When rhombohedral Mg₂AsI (R3m) (uniaxial strain ∥ [112̄0]: -3%) is calculated with MACE-MPA-0 (machine-learned potential) (remark: without LO-TO splitting), the highest phonon wavenumber at q = 0 (without LO–TO splitting) is 339 cm-1.
When orthorhombic Na₅LiS₆ (Amm2) is calculated with AM05, the formation energy from the elements is -0.9 eV atom⁻¹.
We ran DFT (PBE) on TaNbP2 (Imm2) and found that its volume is 16 A^3/atom.
We ran PW91 on tetragonal NbScO₄ (P4̄m2) (at 20 GPa) and found that its calculated VBM–CBM gap is 1.8 eV. Experimentally, NbScO4 (monoclinic wolframite-type, P2/c) at ambient pressure has a band gap of 4.8 eV (powder, UV-vis diffuse reflectance).
We ran GW (G0W0@LDA) on rocksalt LiF and found that its calculated smallest direct gap is 14.08 eV. When LiF (Fm-3m) is measured, the band gap is 13.7 eV (rock salt, mostly low-temperature values).
When rhombohedral TiMg₂GeO₆ (R3) is calculated with PBEsol0, the calculated smallest direct gap is 5.719 eV.
When trigonal MoWS₃Se (P3m1) (-0.8% (0001) biaxial strain) is calculated with rev-vdW-DF2, the volume is 18 A^3/atom.
We ran MS2 on anatase HfO2 (I41/amd) (remark: doubtful: it includes the strain energy of another functional's geometry) and found that its E − E(P21/c) is 31.70 meV/atom.
When Na4HgP2 (R-3m) is calculated with DFT (PBEsol), the formation energy from the elements is -0.3 eV atom⁻¹.
When rhombohedral AgSbO₃ (R3̄) (constrained to the NaSbO₃ lattice) is calculated with LAK, the average electron effective mass is 0.26 m_e.
We ran rev-vdW-DF2 on trigonal GeBi₂Sb₂Te₇ (P3m1) (remark: doubtful: the gap is so narrow that the bands may be inverted) and found that its reciprocal of the direction-averaged inverse hole effective mass is 0.059 m_e.
We ran PET-OMAD-S (machine-learned potential) on zincblende InN and found that its volume is 16 A^3/atom. Experiment gives InN (P63mc) a volume of 15.39 Å³/atom (diffraction).
We ran DFT (PBEsol) on monoclinic HfZrPb₂O₆ (Cm) (remark: doubtful) and found that its reciprocal of the direction-averaged inverse hole effective mass is 0.925 m_e.
We ran r2SCAN meta-GGA on Ti3NiSi4 (Pm) (remark: doubtful: it includes the strain energy of another functional's geometry) and found that its formation energy from the elements is -0.5 eV atom⁻¹.
We ran MS2 on hexagonal WC (P6₃/mmc) and found that its electronic DOS in a window of about ±0.2 eV centered on the Fermi energy is 0.268 states/eV per atom.
We ran PBE0@PBE on HfSi2C3 (Cmc21) and found that its calculated smallest direct gap is 1.442 eV.
When wurtzite GaN (-1.5% (0001) biaxial strain) is calculated with r2SCAN+D3(BJ)-ATM, the average electron effective mass is 0.19 m_e. In the lab, unstrained GaN (P63mc) shows an electron mass of 0.2 m_e.
When cubic TaNaO₃ (Pm3̄m) is calculated with r2SCAN meta-GGA (remark: doubtful), the average electron effective mass is 0.42 m_e.
We ran DFT (PBE) on Sr2CuCoO6 (P4/mmm) (+2% uniaxial strain along [100]) and found that its magnetic moment per atom is 0.3 μB per atom.
We ran MACE-MPA-0 (machine-learned potential) on monoclinic Al₆Au₅Pd (C2/m) and found that its formation energy from the elements is -0.4 eV atom⁻¹.
We ran PBE0 on orthorhombic ordered ZnSe₀.₇₅Te₀.₂₅ (Pmm2) and found that its calculated VBM–CBM gap is 2.4 eV.
We ran DFT (PBE) on Dy2O2Te (I4/mmm) (remark: doubtful: the run may have ended in a false, metastable or unconverged electronic or spin state) and found that its calculated density is 8.121 g cm⁻³, its average nearest-neighbor distance is 2.502 Å, its unit-cell edge length a is 3.952 Å, its lattice parameter c is 12.69 Å and its Dy-site bond length averaged over the 4 nearest neighbours is 2.256 Å. In the lab, Dy2O2Te (I4/mmm) shows a = 3.921, c = 12.39 Å (powder X-ray diffraction).
We ran HSE06 hybrid DFT on a sheet of CdCl₂ and found that its calculated smallest direct gap is 5.258 eV.
We ran SCAN on monoclinic Sn₃TiS₄Se₄ (Cm) (remark: doubtful: it includes the strain energy of another functional's geometry) and found that its formation energy from the elements is -0.6 eV atom⁻¹.
When SnSiO4 (P21) is calculated with DFT (PBEsol), the average electron effective mass is 0.65 m_e.
When orthorhombic Pt₃GeSi (Cmcm) is calculated with r2SCAN meta-GGA, the maximum first-shell bond length around germanium is 2.572 Å.
We ran MACE-MPA-0 (machine-learned potential) on orthorhombic WTi (Cmmm) and found that its volume is 16 A^3/atom.
When rhombohedral ZrTi₂MnO₆ (R3) is calculated with PET-OMat-S (machine-learned potential), the modulus of rigidity (Hill average) is 59.07 GPa, the polycrystalline Young's modulus (Hill) is 159.0 GPa, the elastic constant C11 is 268.4 GPa, the elastic constant C12 is 149.1 GPa, the elastic constant C13 is 124.8 GPa and the elastic constant C33 is 224.2 GPa.
When cubic Sn₂CaLi (F4̄3m) is calculated with RPBE, the formation energy from the elements is -0.3 eV atom⁻¹.
We ran DFT (PBE) on NaBiSTe (Pmm2) and found that its volume is 29 A^3/atom.
When tetragonal CrHfN₂ (P4/mmm) (constrained to the TiCrN₂ lattice) is calculated with DFT (PBEsol), the magnetic moment per atom is 0.6 μB per atom.
We ran DFT (PBEsol) on Ta2V3Si (P63/mmc) and found that its formation energy from the elements is -0.4 eV atom⁻¹.